Simulation summary

r2SCAN+D3(BJ) predicts that calcium replacing barium (CaBa) in BaYCuSe₃ [#63] (substituted fraction x = 1/6) has a calculated max. energy gap near EF of 1.242 eV and a calculated highest occupied to lowest unoccupied eigenvalue gap of 1.242 eV.
HSE06 gives GeSi5 [C2] a calculated max. energy gap near EF of 1.070 eV and a calculated highest occupied to lowest unoccupied eigenvalue gap of 1.070 eV.
HISS gives nitrogen replacing oxygen (NO) (3-fold site) in Sr₂Ta₂O₇ [#12] (substituted fraction x = 1/21) (remark: doubtful) a calculated max. energy gap near EF of 3.362 eV. As measured, undoped Sr2Ta2O7 (Cmcm) has a band gap of 4.6 eV.
r2SCANh predicts that a neutral beryllium-on-zinc antisite defect (BeZn) in Be₂HgZnS₄ [#8] (simulation box of 32 atoms) has a calculated max. energy gap near EF of 2.854 eV and a calculated highest occupied to lowest unoccupied eigenvalue gap of 2.854 eV.
TASK predicts that 4H-ZnS [#186] has a calculated max. energy gap near EF of 3.912 eV and a calculated highest occupied to lowest unoccupied eigenvalue gap of 3.912 eV. When it is measured, the band gap is 3.85 eV (4H).
HSE06 predicts that Br substituting for Cl in CaYO2Cl [C2/m] (1 in 6) has a calculated max. energy gap near EF of 5.527 eV and a calculated highest occupied to lowest unoccupied eigenvalue gap of 5.527 eV.
mBEEF predicts that a neutral In-on-Al antisite in In2AlP2As [Cm] (36-atom cell) has a calculated max. energy gap near EF of 1.405 eV and a calculated highest occupied to lowest unoccupied eigenvalue gap of 1.405 eV.
RS-DDH gives bismuth replacing tin (BiSn) in Ca₆SnO₈ [#225] (substituted fraction x = 1/4) a calculated max. energy gap near EF of 2.057 eV, a calculated highest occupied to lowest unoccupied eigenvalue gap of 1.987 eV, a net spin magnetic moment per cell of 1 μB and a largest atomic spin magnetic moment of 0.170 μB.
MS1 gives Ga substituting for Zn (site 1 of 2) in MgHg3Zn2S6 [Cm] (1 in 6) a calculated max. energy gap near EF of 0.926 eV and a calculated highest occupied to lowest unoccupied eigenvalue gap of 0.000 eV.
DD-r2SCANH predicts that BaSiP2O8 [C2/m] has a calculated max. energy gap near EF of 9.570 eV and a calculated highest occupied to lowest unoccupied eigenvalue gap of 9.570 eV.
LC-ωPBE gives MnIn₂S₂Se₂ [#5] a calculated max. energy gap near EF of 6.634 eV, a calculated highest occupied to lowest unoccupied eigenvalue gap of 6.634 eV and a largest atomic spin magnetic moment of 4.469 μB.
GW (G0W0 from r2SCAN) predicts that YSc4In3N8 [P2/m] has a calculated max. energy gap near EF of 2.057 eV and a calculated highest occupied to lowest unoccupied eigenvalue gap of 2.057 eV.